Simulation summary

Compound; Space group; System; experiment; Functional; Result
Rh3V; Pm-3m, cubic; +1.6% biaxial strain in the (111) plane; unstrained Rh3V (Pm-3m): volume = 13.55 Å³/atom (diffraction); DFT-LDA; volume per atom 13.3 Å3/atom
ordered MgS0.25Se0.5Te0.25; C2, monoclinic; -; -; DD-r2SCANH; "E_onset (α = 10 μm⁻¹) 5.243 eV; R at 589 nm 12.45 %; index of refraction n for 589 nm light 2.090; optical extinction coefficient at a wavelength of 589 nm 0.000; index of refraction n for 193 nm light 3.127; optical extinction coefficient at a wavelength of 193 nm 1.107"